Calculated properties

Measurements on bulk NaNbO3 (Pbcm) find a band gap of 3.28 eV (approximate).
Task: estimate the DFT-LDA result for the (11-20) surface of NaNbO3 (R3c) (10.8 Å film).
Answer: calculated bandgap energy 2.6 eV

Q: What does DFT (PBEsol) give for B2 MgAu (Pm-3m)?
A: The bulk modulus K is 94 GPa.

Q: What does PBE+D3(BJ) give for a 2D form of HfSSe (P3m1) (2 layers)?
A: The energy of cleavage is 0.4 J/m2.

Task: estimate the PW91 result for ScInN2 (I41/amd).
Answer: calculated largest gap near EF 1.329 eV and calculated energy gap between occupied and unoccupied states 1.329 eV

Task: estimate the r2SCAN meta-GGA result for the (11-20) surface of Ti2CSn MAX phase (P63/mmc) (7.9 Å film).
Answer: workfunction 3.7 eV

Q: What does DFT (PBEsol) give for an In_{Mg} center in MgCu₂ (R3̄m) (under -1.5% of biaxial strain in the (111) plane, 1 in 8)?
A: The ΔE_sub is 0.1 eV.

Q: What does DFT (PBE) give for a (101̄0)-oriented Ce₂ZrO₆ surface (P3̄m1) (6.6 Å film)?
A: The calculated direct band gap is 1.885 eV.

Task: estimate the DFT (PBE) result for HgZn3S2Se2 (Cm).
Answer: lattice constant a 13.37 Å, b 4.043 Å, cell length c 7.032 Å and angle between the a and c axes of the conventional cell 99.67 °

Task: estimate the DFT (PBE) result for a (100)-oriented Pd₂TeSe₃ surface (P2₁) (18.2 Å film).
Answer: E_vac − E_CBM 4.3 eV

Task: estimate the DFT-LDA result for a (110)-oriented PtAgCu₂ surface (Pmm2) (4.4 Å film).
Answer: workfunction 5.5 eV

Task: estimate the DFT (PBEsol) result for a neutral Zn vacancy in Mg4ZnO5 (R-3m) (40-atom cell) (remark: doubtful: two programs disagree under PBEsol).
Answer: total spin moment ms of the cell 1.998 Bohr magnetons and maximum spin magnetic moment on a single atom 0.202 Bohr magnetons

Measurements on CaB6 (Pm-3m) find a work function of 2.86 eV (thermionic emitter).
Task: estimate the r2SCAN meta-GGA result for a (110)-oriented calcium hexaboride surface (Pm3̄m) (8.8 Å film) (remark: doubtful: the k-mesh, or the interpolation on it, may be too coarse).
Answer: workfunction 5.1 eV

Task: estimate the HSE06@PBE result for an As_{S} center in tetragonal silicon disulfide (I4̄2d) (25% As).
Answer: calculated largest gap near EF 1.225 eV, total spin moment ms of the cell 1 Bohr magnetons and maximum spin magnetic moment on a single atom 0.292 Bohr magnetons

Task: estimate the DFT (PBE) result for a (010)-oriented W₃Mo surface (Cmmm) (4.5 Å film) (remark: doubtful: it includes the strain energy of another functional's geometry).
Answer: specific surface energy 3.0 J/m2

Task: estimate the r2SCAN meta-GGA result for a Cu_{Mn} center in Cu3Au-type MnPt₃ (1 in 8).
Answer: density of states within about 0.4 eV of the Fermi energy 0.737 states/eV per atom, spin polarisation near the Fermi level 10.25 %, total spin moment ms of the cell 32.37 Bohr magnetons and maximum spin magnetic moment on a single atom 4.086 Bohr magnetons

Experiment gives Zn (P63/mmc) a volume of 15.21 Å³/atom (diffraction).
Task: estimate the DFT (PBEsol) result for hcp zinc.
Answer: V/N 14 Å³/atom